DFT results

With DFT (LDA), we obtain for C₉H₆CrO₃ in #11 (at 3 GPa) an average electron effective mass of 2.34 m_e. With r2SCAN+D3(BJ), we obtain for ordered Ga₀.₈₇₅Al₀.₁₂₅Te₀.₂₅Se₀.₇₅ in #156 an average electron effective mass of 0.44 m_e. With hybrid DFT (HSE06), we obtain for MgVO₃ in #63 (+0.8% (100) biaxial strain) an average electron effective mass of 2.06 m_e. With DFT (PBEsol), we obtain for Ba₂LaNbO₆ in #12 (under +1.5% shear between [010] and [100]) an average electron effective mass of 0.77 m_e. With rSCAN, we obtain for ZrTiO4 in Pmmm (+1.2% uniaxial strain along [010]) (remark: doubtful) an average electron effective mass of 0.95 m_e. Calculations on ordered Cs₀.₅K₀.₅InF₃ in #146 (+1.6% (10-10) biaxial strain) with DFT (PBEsol) (remark: doubtful) yield an average electron effective mass of 0.66 m_e. With r2SCAN+rVV10, we obtain for TiCl₂ in #42 (+0.5% (010) biaxial strain) (remark: doubtful) an average electron effective mass of 1.19 m_e. With SCAN+rVV10, we obtain for Cs3RbS2 in P-4m2 an average electron effective mass of 0.36 m_e. With TASK, we obtain for Ag₂HfSeO₆ in #225 (lattice parameters set to Ag₂HfTeO₆ values) an average electron effective mass of 0.47 m_e. With DFT (r2SCAN), we obtain for Ag4InGaB2S8 in C2 an average electron effective mass of 0.21 m_e. Calculations on SO₃ in #114 (at 1 GPa) with r2SCAN+D3(BJ) yield an average electron effective mass of 0.76 m_e. With DFT (r2SCAN), we obtain for LiNbIrTl in #216 an average electron effective mass of 0.38 m_e. Calculations on Rb2BaCd2S4 in C2/m with hybrid DFT (HSE06) yield an average electron effective mass of 0.30 m_e. Calculations on Bi₂O₂Se in #139 (under +0.75% shear between [001] and [100]) with DFT (LDA) yield an average electron effective mass of 0.17 m_e. As measured, unstrained Bi2O2Se (I4/mmm) has an electron mass of 0.37 m_e (along c). Calculations on CsLaS₂ in #194 with hybrid DFT (HSE06) yield an average electron effective mass of 0.58 m_e. With HISS, we obtain for C₄H₈N₂S₂ in #15 (at 4 GPa) an average electron effective mass of 1.53 m_e. With DFT (r2SCAN), we obtain for Al₂Ti₂O₇ in #15 an average electron effective mass of 2.64 m_e. With revTPSS, we obtain for MgCd2Hg2S5 in R3m (at 6 GPa) an average electron effective mass of 0.10 m_e. Calculations on WPbO₄ in #198 (lattice parameters set to WSnO₄ values) with r2SCAN+rVV10 yield an average electron effective mass of 2.97 m_e. Calculations on Rb₆Fe₂O₅ in #8 with DFT (PBEsol) yield an average electron effective mass of 0.88 m_e. Calculations on AgZnNbO₄ in #82 (+0.75% (001) biaxial strain) with DFT (r2SCAN) yield an average electron effective mass of 0.61 m_e. With DFT (PBEsol), we obtain for RbLiPtF₆ in #149 (remark: doubtful) an average electron effective mass of 6.78 m_e. Calculations on C6NH6Br3 in P21/m with vdW-DF-cx (remark: doubtful) yield an average electron effective mass of 2.76 m_e. Calculations on Pb₂TiO₄ in #139 with DFT (PBEsol) (remark: doubtful) yield an average electron effective mass of 0.66 m_e.